Calculated properties

mBEEF predicts that the Cd5SSe2Te2 (010) surface (space group No. 8) (8.8 Å thick layer) has a calculated smallest direct gap of 1.841 eV.
DFT (PBEsol) predicts that the (100) surface of Cs2RbI3 (space group Immm) (5.3 Å film) has a calculated smallest direct gap of 3.833 eV.
HISS predicts that Li4SrAs2 (space group R-3m) has a calculated smallest direct gap of 2.470 eV and a hole mass (harmonic mean over directions) of 0.376 m_e.
HISS gives Pb2CdSnTe4 (lead cadmium tin telluride) (space group No. 160) a calculated smallest direct gap of 1.075 eV and a hole mass (harmonic mean over directions) of 0.220 m_e.
DFT-LDA gives the Lu2S2Te (010) surface (space group No. 71) (13.1 Å thick layer) a calculated smallest direct gap of 1.760 eV.
mBEEF predicts that the (100) surface of YHOSe (space group P21/m) (20.6 Å film) has a calculated smallest direct gap of 3.286 eV.
HSE06 hybrid DFT predicts that a (010) slab of Rb2LiVS4 (rubidium lithium vanadium sulfide) (space group No. 70) (13.0 Å thick layer) has a calculated smallest direct gap of 2.292 eV.
HSEsol predicts that a freestanding sheet of SrH2S2 (space group No. 164) (1L nanosheet) has a calculated smallest direct gap of 4.894 eV and a hole mass (harmonic mean over directions) of 0.823 m_e.
MS0 gives the Ga3PAs2 (100) surface (space group No. 5) (17.8 Å thick layer) a calculated smallest direct gap of 1.186 eV.
HSE06 hybrid DFT gives a (10-10) slab of MgCd2Se3 (magnesium cadmium selenide) (space group No. 164) (3.4 Å thick layer) a calculated smallest direct gap of 1.725 eV.
rVV10 predicts that a freestanding sheet of Cu2CrS4 (copper chromium sulfide) (space group No. 111) (1L nanosheet) has a calculated smallest direct gap of 0.696 eV.
HISS predicts that the KAg2PSe4 (100) surface (space group No. 121) (3.4 Å thick layer) has a calculated smallest direct gap of 3.369 eV.
r2SCAN meta-GGA predicts that a (100) slab of MgPb4Se5 (magnesium lead selenide) (space group No. 12) (6.1 Å thick layer) has a calculated smallest direct gap of 1.384 eV.
HSEsol predicts that the (010) surface of Ga3NP2 (space group Imm2) (5.5 Å film) has a calculated smallest direct gap of 1.321 eV.
sX-LDA gives Sr2CdO3 (space group Immm) a calculated smallest direct gap of 3.335 eV.
HSE06+D3 gives 4H-silver iodide a calculated smallest direct gap of 2.643 eV and a hole mass (harmonic mean over directions) of 0.761 m_e. As measured, AgI (wurtzite, P63mc) has a band gap of 2.8 eV (300 K).
HSE06 hybrid DFT predicts that the In2Al2BAs5 (11-20) surface (space group No. 160) (8.0 Å thick layer) has a calculated smallest direct gap of 1.791 eV.
HSE06 hybrid DFT gives the orthorhombic zinc germanium nitride (010) surface (16.0 Å thick layer) a calculated smallest direct gap of 2.950 eV. As measured, bulk ZnGeN2 (Pna21) has a band gap of 3.3 eV (approximate value).
r2SCAN meta-GGA gives the SrSiAs2 (110) surface (space group No. 122) (7.5 Å thick layer) a calculated smallest direct gap of 1.586 eV.
HSE06 hybrid DFT predicts that a (010) slab of SrAu2SnS4 (strontium gold tin sulfide) (space group No. 23) (11.4 Å thick layer) has a calculated smallest direct gap of 2.226 eV.
DFT-LDA predicts that a freestanding sheet of Sn2Pt2SSe7 (space group No. 8) (1L nanosheet) has a calculated smallest direct gap of 1.042 eV.
HSE06 hybrid DFT gives a (11-20) slab of ZnBi2O6 (zinc bismuth oxide) (space group No. 162) (10.9 Å thick layer) a calculated smallest direct gap of 2.055 eV. In experiments on bulk ZnBi2O6 (P42/mnm), the band gap is 1.7 eV (powder, optical band gap).
HSE12 gives the (001) surface of KAsF6 (space group C2/m) (16.8 Å film) a calculated smallest direct gap of 9.075 eV.
HISS+SOC predicts that Ca2PbBr6 (calcium lead bromide) (space group No. 12) has a calculated smallest direct gap of 4.059 eV and a hole mass (harmonic mean over directions) of 1.621 m_e.